Computed values

At the DFT (PBEsol) level, AuCa2 (No. 64) (uniaxial strain ∥ [100]: +1%, transverse dimensions constant) shows a calculated energy gap of 0.00 eV.
According to HSE06 hybrid DFT, AlInSTe (No. 6) (-0.5% equibiaxial strain in (001)) has a calculated energy gap of 1.18 eV.
According to HSE06 hybrid DFT, La3S3Se2TeTl3 (No. 8) has a calculated energy gap of 2.40 eV.
At the revPBE0 level, SnPb4SeTe4 (C2/m) shows a calculated energy gap of 1.43 eV.
According to HSE06 hybrid DFT, GeO4Zr (No. 88) has a calculated energy gap of 5.78 eV.
According to B3LYP, Ga2BP3 (P3m1) (-1.2% uniaxial strain along [0001]) has a calculated energy gap of 2.10 eV.
At the HSE06 hybrid DFT level, wurtzite ZnTe (P63mc) shows a calculated energy gap of 2.25 eV. When ZnTe (P63mc) is measured, the band gap is 2.3 eV (nanostructure, micro-photoluminescence of single nanowires at room temperature).
According to r2SCAN meta-GGA, Al2GaInP2Sb2 (No. 3) has a calculated energy gap of 0.67 eV.
According to AM05+U, KCuCl2 (I-42d) (+1.5% biaxial strain in the (001) plane) has a calculated energy gap of 2.25 eV.
At the HSE06 hybrid DFT level, chalcostibite CuS2Sb (+1.2% [100] uniaxial strain) shows a calculated energy gap of 1.67 eV. As measured, CuS2Sb (Pnma) has an optical gap of 1.5 eV (surface oxidised to antimony oxide, optical measurements).
According to MVS, CdTlAsSe (R3m) (on the lattice of CdInAsSe) has a calculated energy gap of 0.64 eV.
At the GW (G0W0 from HSE06) level, Ge2BiSbSe5 (Cm) (+0.5% uniaxial strain along [100]) shows a calculated energy gap of 0.41 eV.
At the r2SCAN meta-GGA level, As2In4NSb (No. 6) shows a calculated energy gap of 0.00 eV.
At the HSE06 hybrid DFT level, OSc2Ti (No. 65) (at the lattice parameters of Sc2ZrO) shows a calculated energy gap of 0.00 eV.
At the HSE06 hybrid DFT level, GeSi4 (No. 119) shows a calculated energy gap of 1.06 eV. As measured, Si0.8Ge0.2 (alloy, amorphous) has an optical gap of 1.62 eV (film, hydrogenated (a-Si1-xGex:H), glow discharge).
At the WC+SOC level, Be5Sc (No. 191) shows a calculated energy gap of 0.00 eV.